## monoclinic SbAs3Te6 in P21/m, Pb_As defect (site 1 of 3), 1 in every 12 substituted
r²SCAN+rVV10 results
theoretical largest eigenvalue gap in the neighborhood of the Fermi level: 0.234 eV
theoretical energy separation between the highest filled and lowest empty states: 0.000 eV

## monoclinic Mg2Cd2Te3S in Cm
DFT-PBEsol results
theoretical E_gap: 0.99 eV

## orthorhombic Ba2CuGa7 in C222
DFT-PBEsol results
electronic density of states near the Fermi level (within about 0.4 eV): 0.355 states/eV per atom

## Ti4CSb2, (001) film, about 14 Å thick (on the ordered crystal's own axes), with Sc for the outermost Ti
DFT-PBEsol results
mean nearest-neighbour (NN) spacing: 2.314 angstrom
thickness between the outermost atoms: 11.38 angstrom
nearest-neighbour distance from a substitution site to the rest of the slab: 2.140 angstrom

## cubic TiCu2 in Fd-3m, substitutional vanadium impurity at the Ti site, 1 in every 8 substituted
PET-OMat-S (machine-learned potential) results
energy of substitution: 0.41 eV

## Ni5GaAs in P4/mmm, Co substituting for As, 1 in 4
GAM results
energy of substitution: 3.12 eV

## orthorhombic Ga6AlAsSb6 in Imm2, Al_i⁰ defect, 28-atom host supercell, chemical potentials taken from the elemental phases
DFT (LDA) results
remark: doubtful: it includes the strain energy of another functional's geometry
defect formation energy: 1.92 eV

## kesterite CZGeS, B dopant on a Cu site (site 1 of 2), 1 out of 8
DFT (LDA) results
theoretical largest eigenvalue gap in the neighborhood of the Fermi level: 0.424 eV
theoretical energy separation between the highest filled and lowest empty states: 0.424 eV
measured: undoped Cu2ZnGeS4 (I-4): band gap 2.11 eV (10 K, optical transmission)

## cubic LaYAgZn in F-43m
DFT-PBEsol results
incompressibility: 62 GPa

## orthorhombic Co3PdFe in Cmcm
EAM (force field) results
incompressibility: 174 GPa

## trigonal CrMoCN in P3m1, (11-20)-oriented surface, thickness t = 8.3 Å
DFT-PBEsol results
E_vac − EF: 4.28 eV

## K3Ta2NbO9 in Cmmm, neutral F interstitial, 30-atom cell
GW (G₀W₀@r²SCAN) results
theoretical largest eigenvalue gap in the neighborhood of the Fermi level: 2.806 eV
theoretical energy separation between the highest filled and lowest empty states: 2.806 eV

## YGa3 in Pm-3m, (111) surface, 7.3 Å film
DFT (r2SCAN) results
γ_surf: 1.00 J m-2

## hexagonal MnFe3 in P63/mmc, (0001)-oriented surface, thickness t = 3.9 Å
DFT-PBEsol results
remark: doubtful
electronic density of states near the Fermi level (within about 0.2 eV): 1.349 states/eV per atom
spin polarisation near the Fermi level: 23.25 %
largest on-site spin moment: 1.906 μB

## rhombohedral ordered Ga0.75Al0.25N in R3m, C_N defect (site 4 of 4), 1 in every 16 substituted
PBEsol+SOC results
remark: doubtful: the moment doesn't fit the electron count, so bands are partly filled on this k-mesh
total spin magnetic moment of the cell: 0.575 μB
largest on-site spin moment: 0.163 μB
largest orbital moment magnitude on any atom: 0.000 μB

## orthorhombic Cd2ZnSe3 in Cmc21, (110)-oriented surface, thickness t = 12.3 Å
HSE12 results
CBM depth below vacuum: 3.90 eV

## HgO in P3221, Co substituting for Hg, 1 in 12
hybrid DFT (HSE06) results
remark: doubtful
theoretical largest eigenvalue gap in the neighborhood of the Fermi level: 1.492 eV
measured: undoped HgO (Pnma): band gap 2.2 eV

## orthorhombic ZrRh8Sb2 in Immm, (001)-oriented surface, thickness t = 18.2 Å
SG4 results
remark: doubtful: it includes the strain energy of another functional's geometry
γ_surf: 2.05 J m-2

## orthorhombic HfPtSi in Pnma, Bi_Hf defect, 1 in every 8 substituted
DFT (LDA) results
remark: doubtful: it includes the strain energy of another functional's geometry
energy of substitution: 4.56 eV

## alpha-NbPd3, Sr_Nb defect, 1 in every 9 substituted
hybrid DFT (HSE06) results
electronic density of states near the Fermi level (within about 0.4 eV): 0.328 states/eV per atom

## tetragonal Zr2Sb in I4/mmm, (100)-oriented surface, thickness t = 10.2 Å
DFT-PBEsol results
γ_surf: 1.69 J m-2

## cubic Cs2KRhCl6 in Fm-3m
hybrid DFT (HSE06) results
electron effective mass: 0.88 mₑ

## SrRuGa in P4/nmm, (101) surface, 3.8 Å film
DFT (r2SCAN) results
E_vac − EF: 2.94 eV

## zircon-type TmVO4, (100)-oriented surface, thickness t = 7.1 Å
mTASK results
largest on-site spin moment: 1.880 μB

## monoclinic ZrTeSe4 in C2/m, V_Zr⁰ defect, 36-atom host supercell, chemical potentials taken from the elemental phases
HSE06+D3(BJ) results
remark: doubtful: it includes the strain energy of another functional's geometry
defect formation energy: 6.96 eV

## tetragonal CdSnS2 in P4/mmm
HSE06+D3(BJ) results
electronic density of states near the Fermi level (within about 0.4 eV): 0.112 states/eV per atom

## hexagonal SnZnTe2 in P63mc, sheet, thickness of 2 layers
TM results
remark: doubtful
ionization potential (IP): 5.69 eV

## monoclinic Co3PtNi2 in C2/m, (110)-oriented surface, thickness t = 9.7 Å
N12 results
theoretical E_gap: 0.00 eV

## orthorhombic Fr2CdTe2 in Ibam, Cu_Cd defect, 1 in every 6 substituted
hybrid DFT (HSE06) results
energy of substitution: 1.66 eV

## Co2Pt2Ni3 in R-3m
DFT-PBEsol results
elastic stiffness constant C13: 138.3 GPa
elastic stiffness constant C33: 413.3 GPa
elastic stiffness constant C44: 95.03 GPa
largest on-site spin moment: 1.814 μB
isotropic Poisson ratio (VRH): 0.297

## rhombohedral Ba2Pd6GaAl in R-3, (11-20)-oriented surface, thickness t = 13.3 Å
hybrid DFT (HSE06) results
remark: doubtful: it includes the strain energy of another functional's geometry
γ_surf: 1.00 J m-2

## KLaNb2O6 in I-42m, (100) surface, 8.5 Å film
DFT-PBEsol results
electronic density of states near the Fermi level (within about 0.2 eV): 0.339 states/eV per atom